First-principles data

Calculations on Mn2RuSn (I-4m2) with r2SCAN yield a calculated Eg of 0.00 eV. With r²SCAN+rVV10, we obtain for CoInIrS4 (P2/c) a calculated Eg of 1.19 eV. Calculations on BiCo2GaO5 (Pbca) with r²SCAN+U+rVV10 yield a calculated Eg of 1.61 eV. With HSE06, we obtain for TiO2 (P42/nmc) a calculated Eg of 4.73 eV. In the lab, TiO2 (TiO2(B)) shows a band gap of 3.0 eV (n-type). With r²SCAN+rVV10, we obtain for YBiIrO5 (P21/c) a calculated Eg of 0.00 eV. With GW (G₀W₀@r²SCAN), we obtain for Sc3Al5O12 (Ia-3d) a calculated Eg of 7.04 eV. With G0W0 with spin-orbit coupling, we obtain for KSbTe2 (R-3m) a calculated Eg of 1.18 eV. With HSE06, we obtain for Na15Sn4ReO18F2 (P-1) a calculated Eg of 3.92 eV. With HSE06, we obtain for Ba4MnFeTa2O12 (P42/mmc) a calculated Eg of 2.31 eV. Calculations on Au2Al (Pnma) with r2SCAN yield a calculated Eg of 0.00 eV. Measurements on Au2Al (phase not stated) find a band gap of 0 eV (metallic, no gap). Calculations on Sr3TaO5 (R3) with r2SCAN yield a calculated Eg of 0.50 eV. With r2SCAN, we obtain for ZrTi3Mn3Fe3Si2 (P3m1) a calculated Eg of 0.00 eV. With HSEsol, we obtain for spinel Y2MgS4 (Fd-3m) a calculated Eg of 2.68 eV. Experiment gives Y2MgS4 (phase not stated) a band gap of 2.38 eV (monoclinic). Calculations on RbPbCl3 (P63/mmc) with r²SCAN+rVV10 yield a calculated Eg of 3.45 eV. With r²SCANh, we obtain for Na2WO4 (Fd-3m) a calculated Eg of 6.67 eV. With HSE06, we obtain for B3AsO6 (R3) a calculated Eg of 6.86 eV. With r²SCAN+rVV10, we obtain for MgNi2Bi (P-4) a calculated Eg of 0.00 eV. With r2SCAN, we obtain for La2Mo2N5 (P4/mmm) a calculated Eg of 0.00 eV. With r²SCAN+U, we obtain for ZnFeInO4 (P21/c) a calculated Eg of 2.17 eV. Calculations on AlPO4 (Imm2) with HSE06 yield a calculated Eg of 5.83 eV. In the lab, AlPO4 (phase not stated) shows an optical gap of 8.1 eV. Calculations on Na15Zr8O24F (Cm) with HSE06 yield a calculated Eg of 4.86 eV. With r²SCAN+rVV10, we obtain for AgMoPO4F2 (P-1) a calculated Eg of 0.72 eV. With r²SCAN+rVV10, we obtain for MgTe (P42/mmc) a calculated Eg of 0.40 eV. As measured, MgTe (F-43m) has a band gap of 3.6 eV. Calculations on V2OCl4 (C2/m) with r²SCAN+U+rVV10 yield a calculated Eg of 0.00 eV. With HSE06, we obtain for NiMnAl2O6 (R3) a calculated Eg of 2.96 eV. Calculations on CsCuHfS3 (Cmcm) with HSE06 yield a calculated Eg of 1.67 eV. Experimentally, CsCuHfS3 (Cmcm) has a band gap of 1.7 eV (powder, diffuse reflectance). Calculations on BaBiSbSe2 (P21/m) (no spin) with r2SCAN yield a calculated Eg of 0.00 eV. Calculations on Zn3In2O4 (R-3m) with r2SCAN yield a calculated Eg of 0.00 eV. With r2SCAN, we obtain for MgCu2-type ScFe2 a calculated Eg of 0.00 eV. Calculations on Li5AsO (P21/m) with HSE06 yield a calculated Eg of 2.08 eV. Calculations on scheelite-type SrMoO4 (I41/a) with HSE06 yield a calculated Eg of 5.25 eV. Calculations on Al2GeO5 (Pnnm) with HSE06 yield a calculated Eg of 5.72 eV.